Computed values

TaW (#65), neutral tantalum vacancy, 32-atom cell, W-rich growth conditions; DFT (PBE); defect formation energy: 3.49 eV
Ta₂NbN₃ (#155), substitutional vanadium impurity at the tantalum site, substituted fraction x = 1/8; DFT-LDA; substitution energy: 0.29 eV
2H-molybdenum ditelluride, freestanding sheet, layer count 1; HSE06@PBE; calculated band gap: 1.67 eV; vs measured: MoTe2 (P63/mmc): optical gap 1.1 eV (nanostructure, 1 layer, absorption spectrum)
NiSi2 (Fm-3m), (111) surface, 6.2 Å film; DFT (PBE); density of states within about 0.2 eV of the Fermi level: 0.428 states/eV per atom
Ag₅Pb₂O₆ (#162); DFT (PBEsol); density of states within about 0.4 eV of the Fermi level: 0.115 states/eV per atom
ordered In₀.₅Ga₀.₅Se, substitutional cadmium impurity at the indium site in a sheet, substituted fraction x = 1/9; DFT (PBE) (remark: doubtful); work function: 5.75 eV
Ag2NiSn (P4/nmm); DFT (PBE) (remark: doubtful: it includes the strain energy of another functional's geometry); energy of formation: 0.05 eV/atom
In2PSb (P3m1); PET-OMat-S (machine-learned potential); shear modulus (Hill average): 20.21 GPa; Young's modulus (Hill average): 52.61 GPa; elastic constant C11: 72.83 GPa; elastic constant C12: 33.72 GPa; elastic constant C13: 22.98 GPa; elastic constant C33: 92.78 GPa